Computed values

| Compound | Space group | Case | Theory | Remark | Result | experimental value |
|---|---|---|---|---|---|---|
| In$_{6}$Ga$_{2}$Te$_{3}$Se$_{5}$ | P3m1, #156 | - | HISS | - | calculated widest gap near the Fermi level 0.655 eV; calculated gap between filled and empty levels 0.655 eV | - |
| α-PbO2 | Pbcn | (010) surface, 14.8 Å film | HSE | - | electron affinity 7.38 eV | - |
| Cr3Si-type V$_{3}$Ni | - | - | rev-vdW-DF2 | - | density of states within about 0.4 eV of the Fermi level 1.339 states/eV per atom | - |
| Ba$_{2}$OHI | C2/m, #12 | (100) surface, 18.2-Å-thick slab | HISS | - | calculated smallest direct gap 4.380 eV | - |
| Sc$_{2}$SbSe | Pnma, #62 | (001) surface, 20.2-Å-thick slab | r²SCAN+SOC | - | work function 2.38 eV | - |
| V$_{2}$Ru | P-3m1, #164 | (11-20) surface, 10.3-Å-thick slab | r²SCAN | - | work function 4.52 eV | - |
| CsAuSe$_{2}$S | C2/c, #15 | (001) surface, 7.0-Å-thick slab | MS0 | doubtful: it includes the strain energy of another functional's geometry | surface energy 0.08 J/m2 | - |
| MgZrZn$_{2}$ | Fm-3m, #225 | (110) surface, 16.1-Å-thick slab | GAM | - | density of states within about 0.2 eV of the Fermi level 0.463 states/eV per atom | - |
| Sr$_{2}$SnSb$_{2}$ | Cmc2$_{1}$, #36 | - | PET-OMat-S (machine-learned potential) | - | formation energy -0.73 eV/atom | - |
| BaRh$_{2}$Zn | R3m, #160 | (11-20) surface, 4.4-Å-thick slab | PET-OMat-S (machine-learned potential) | - | surface energy 0.99 J/m2 | - |
| Mg$_{14}$MnBi | P-6m2, #187 | Ca$_{\mathrm{Mg}}$ center (next to 2 Bi and 10 Mg), substitution level 1/42 | HSE | - | density of states within about 0.4 eV of the Fermi level 0.385 states/eV per atom; spin polarisation near the Fermi level -11.37 %; net spin moment of the cell 13.67 μB; largest spin moment on one atom 4.651 μB | - |
| CsPo | P6$_{3}$/mmc, #194 | - | PET-MAD-S 1.6 (machine-learned potential) | - | formation energy -0.96 eV/atom | - |
| RbBrCl2 | P63/mmc | neutral Br vacancy, 32-atom cell | HSE | - | calculated widest gap near the Fermi level 2.681 eV; calculated gap between filled and empty levels 1.007 eV; net spin moment of the cell 1 μB; largest spin moment on one atom 0.436 μB | - |
| ZrPt4S5Se5 | Cm | sheet, 2 layers | r²SCAN+D3(BJ) | doubtful | electron affinity 5.00 eV | - |
| Mg$_{2}$Pd$_{2}$In$_{3}$ | C2/m, #12 | (100) surface, 9.1-Å-thick slab | MACE-MPA-0 (machine-learned potential) | - | surface energy 0.74 J/m2 | - |
| Ga5AlAs5Sb | Pm | neutral Al-on-Ga antisite (site 1 of 5), 24-atom cell, from the pure elements | r²SCAN | - | formation energy -0.26 eV | - |
| Si$_{7}$C | Cm, #8 | B$_{\mathrm{C}}$ center (site 2 of 2), substitution level 1/4 | HSE | - | density of states within about 0.4 eV of the Fermi level 0.085 states/eV per atom | - |
| GaSb | - | (100)-oriented film, roughly 14 Å in thickness, outermost Sb sites occupied by P | HSE | - | calculated band gap 0.00 eV | - |
| Mg$_{3}$Hf$_{2}$TiPd$_{6}$ | Cmmm, #65 | - | MACE-MPA-0 (machine-learned potential) | - | bulk modulus 84 GPa | - |
| LaTaO4 | Cmc21 | (110) surface, 11.4 Å film | r²SCAN | - | surface energy 0.98 J/m2 | - |
| beta-RbCrCl3 | C2/m | (100) surface, 12.0 Å film | LDA | not the ground state | largest spin moment on one atom 3.688 μB | - |
| Zr$_{2}$Sn | P4/nmm, #129 | (100) surface, 10.2-Å-thick slab | r²SCAN | - | density of states within about 0.2 eV of the Fermi level 1.203 states/eV per atom | - |
| Ba$_{2}$IrO$_{4}$ | I4/mmm, #139 | (100) surface, 4.0-Å-thick slab | SCAN+rVV10 | doubtful: it includes the strain energy of another functional's geometry | surface energy 1.00 J/m2 | - |
| CoPt$_{3}$ | R-3m, #166 | - | optB88-vdW | - | magnetic moment 0.70 μB/atom | Co0.25Pt0.75 (Pm-3m): saturation moment per atom = 0.7 μB |